Calculated properties

Task: estimate the revTPSS result for Au4Sc3Zr (space group Im-3m).
Answer: formation energy per atom -0.69 eV per atom

Task: estimate the r2SCAN meta-GGA result for MgN20Sc5Ti13 (space group P1).
Answer: bulk modulus 252 GPa

Q: What does the Bethe-Salpeter equation for an X-ray absorption spectrum (on r2SCAN's bands) give for CsF6OW (space group Cm) (element: O)?
A: The X-ray absorption cross section at the first maximum of the oxygen K edge from the Bethe–Salpeter equation is 6.10 Mb.

Q: What does r2SCAN meta-GGA give for GeNi3 (space group P63/mmc) (spin-orbit: if heavy)?
A: The electrical resistivity of a square nanowire 8 nm wide at 300 K (r2SCAN, with any SOC correction) is 12.7 μΩ·cm.

Q: What does r2SCAN meta-GGA give for SiC (space group Pmn21)?
A: The formation energy per atom is -0.26 eV per atom.
In experiments on SiC (3C, F-43m), the formation enthalpy is -62.7 kJ/mol, or -0.325 eV/atom (298 K).

Task: estimate the r2SCAN+U result for Fe13Mn17O40 (space group P-1).
Answer: formation energy per atom -1.90 eV per atom

Q: What does HSE06 hybrid DFT give for PbTe3Th (space group Fddd)?
A: The calculated minimum direct band gap is 2.39 eV, the mass per unit volume is 6.67 g/cc and the decomposition energy ΔEd (compound minus competing phases) is 13 meV/atom.

Task: estimate the Boltzmann equation in the hybrid HSE06 result for CuO4Pd3 (space group Pmna) (temperature: 300) (remark: without scattering by spins).
Answer: κl,avg (HSE06, T = 300 K) 74.3 W/(m·K), lattice thermal conductivity along the least conductive direction at 300 K (BTE, HSE06) 67.32 W/(m·K) and lattice thermal conductivity anisotropy ratio κ_max/κ_min at 300 K (BTE, HSE06) 1.18

Task: estimate the GGA-PBEsol result for the (0001) surface of Pt3Ga2 (space group R-3).
Answer: vacuum work function 5.01 eV

Task: estimate the r2SCAN meta-GGA result for Y3Mg (space group R-3m).
Answer: mass per unit volume 3.79 g/cc, cohesive energy (E_coh) 3.47 eV per atom and DOS(EF) 0.695 per eV per atom

Q: What does r2SCAN meta-GGA give for BeGeP2 (space group Pmc21)?
A: The average volume per atom is 17.5 Å^3/atom.

Q: What does r2SCAN meta-GGA give for Ca3Mg(CO3)4 (space group P21)?
A: The average volume per atom is 11.6 Å^3/atom.

Q: What does r2SCAN meta-GGA give for ZnCo2O4 (space group P2/m)?
A: The lattice contribution to the thermal conductivity at 300 K, maximized over direction (Boltzmann equation, r2SCAN functional) is 17.05 W/(m·K) and the lattice heat conductivity over linear thermal expansivity (λ_lat/α) at 300 K with the r2SCAN functional is 1.06 MW/m.

Q: What does r2SCAN meta-GGA give for O2TeY2 (space group I4/mmm) (carriers: electrons, per-atom: 0.1)?
A: The r2SCAN superconducting transition temperature at a doping of 0.1 electrons per atom is 0.0 K, the superconducting critical temperature Tc at an electron doping of 0.1 per atom (anisotropic theory, r2SCAN) is 0.0 K, the r2SCAN λep at 0.1 e⁻/atom doping is 0.090 and the logarithmic moment ω_log of the r2SCAN Eliashberg spectral function at a doping level of 0.1 e⁻/atom is 24.6 meV.

Q: What does r2SCAN0 give for cubic O3Sc2 (space group Ia-3)?
A: The static dielectric constant ε0 is 13.6.
When it is measured, the static permittivity is 14 (bixbyite).

Task: estimate the r2SCAN+rVV10 result for Al2CdN4Sn (space group Pmn21).
Answer: magnetic moment 0.00 μB/atom

Q: What does r2SCAN meta-GGA give for a (2 1 1)-oriented I2Mg surface (space group P42/mnm)?
A: The surface energy per unit area is 0.11 J/m².

Task: estimate the GGA-PBEsol result for Be4Ge4Hf3Sc (space group P-3m1).
Answer: bulk modulus 133 GPa

Q: What does r2SCAN, at 300 K with vibrations give for ScNi (space group Pm-3m)?
A: The vibrationally corrected r²SCAN volume at 300 K is 15.76 Å^3/atom.
Experimentally, ScNi (Pm-3m) has a volume of 15.94 Å³/atom (diffraction).

Task: estimate the time-dependent r2SCAN result for BeB6C (space group C2/m).
Answer: main EELS peak energy (TDDFT) 25.0 eV

Q: What does r2SCAN meta-GGA give for KSbSe6Sn2 (space group P-31m)?
A: The magnetic moment is 0.00 μB/atom.

Task: estimate the HSE06 hybrid DFT result for La2O9Th3 (space group I-4m2) (remark: without LO-TO splitting).
Answer: maximum zone-center phonon frequency (no LO-TO splitting) 596 cm⁻¹

Task: estimate the r2SCAN+rVV10 result for Au3Sn (space group Pmmn).
Answer: magnetic moment 0.00 μB/atom

Task: estimate the r2SCAN meta-GGA result for Po2Te (space group P-3m1).
Answer: Fermi velocity (RMS average) 12.42 10⁵ m/s

Q: What does r2SCAN+rVV10 give for In2MgTe4 (space group I-4)?
A: The bulk modulus is 28 GPa.

Q: What does HSE06 hybrid DFT give for Mg3S4V (space group P63/mmc)?
A: The calculated minimum direct band gap is 3.46 eV.

Q: What does r2SCAN+U give for CuGd3O6 (space group P-1)?
A: The magnetic polarization J is 0.00 T and the energy of the lowest non-ferromagnetic order relative to the ferromagnetic state is -3 meV per magnetic atom.

Task: estimate the r2SCAN meta-GGA result for InMo2Ti2 (space group I4/mmm).
Answer: calculated energy gap 0.00 eV

Q: What does r2SCAN meta-GGA give for IKO3 (space group R3c)?
A: The mass per unit volume is 4.00 g/cc, the decomposition energy ΔEd (compound minus competing phases) is -93 meV/atom and the cohesive energy (E_coh) is 3.12 eV per atom.
In experiments on IKO3 (triclinic, P1), the density is 3.89 g/cm³.

Task: estimate the r2SCAN+D4 result for AlDy2ScSe5Te (space group Cm) (remark: without LO-TO splitting).
Answer: maximum zone-center phonon frequency (no LO-TO splitting) 323 cm⁻¹

Q: What does r2SCAN meta-GGA give for Nb6Se8Sn (space group P-3)?
A: The Fermi velocity (RMS average) is 4.14 10⁵ m/s.

Task: estimate the r2SCAN meta-GGA result for B4O8Si (space group Pba2) (temperature: 300).
Answer: c-axis lattice thermal conductivity at 300 K from the Boltzmann transport equation with r2SCAN 46.85 W/(m·K)